DFT results

| compound | space group | case | method | remark | cell volume per atom [Å3/atom] | experiment |
|---|---|---|---|---|---|---|
| Hf4TeSe3 | C2 | -0.8% (010) biaxial strain | SCAN+rVV10 | - | 20 | - |
| CuSnO2 | C2/m | - | MACE-MPA-0+D3(BJ) (machine-learned potential) | - | 18 | - |
| SnGeSe2 | Pmn21 | - | rev-vdW-DF2 | - | 25 | - |
| Sc5OsPd4 | P4/mmm | - | HSE06 hybrid DFT | - | 18 | - |
| TiMn2Cd | P4/mmm | - | WC | doubtful | 14 | - |
| MgHfZnCd | Cm | - | DFT (PBEsol) | - | 19 | - |
| PuPt5 | R3m | - | DFT (PBEsol) | - | 17 | - |
| In3GaTeSe3 | R3m | -1.6% uniaxial deformation along [11-20] | r²SCAN+D3(BJ) | - | 30 | - |
| MgPd2Ag | Fm-3m | - | HSE06 hybrid DFT | - | 16 | - |
| NbGeO4 | Cmmm | - | r2SCAN meta-GGA | - | 11 | - |
| CBr4 phase II | - | pressurized to 8 GPa | rev-vdW-DF2 | - | 22 | CBr4 (C2/c) at ambient pressure: volume = 31.88 Å³/atom (diffraction) |
| FeCo2Ni | P4/mmm | - | EAM (force field) | - | 11 | - |
| NaLi2AcP2 | P-3m1 | -0.8% uniaxial deformation along [0001] | r2SCAN meta-GGA | - | 20 | - |
| Hf2TiSe6 | C2/m | - | rev-vdW-DF2 | - | 24 | - |
| Mn2Ni5Co | P3m1 | - | SevenNet-l3i5 (machine-learned potential) | - | 11 | - |
| Ti4AlC2O | P-6m2 | - | HSE06 hybrid DFT | - | 12 | - |
| Ba3Mg3In2Ga | P-62m | - | DFT-LDA | - | 30 | - |
| CaMnF6 | P312 | - | r2SCAN meta-GGA | - | 14 | - |
| Sc3GaAlSb5 | Imm2 | - | DFT (PBEsol) | - | 32 | - |
| ScZr2As | Cmcm | - | HSE06 hybrid DFT | - | 21 | - |
| FeCuGa2 | P4/mmm | +2.4% uniaxial strain along [001] | DFT-LDA | doubtful: it relaxed to a cell whose proportions differ from the given one's by over 8% | 12 | - |
| CuZn | Pmmn | - | SCAN+rVV10 | - | 12 | CuZn (Pm-3m): volume = 12.77 Å³/atom (diffraction) |
| Ac2SeTeH2 | P-3m1 | - | HSE06 hybrid DFT | - | 23 | - |
| GaBSb2 | Aem2 | - | rev-vdW-DF2 | - | 22 | - |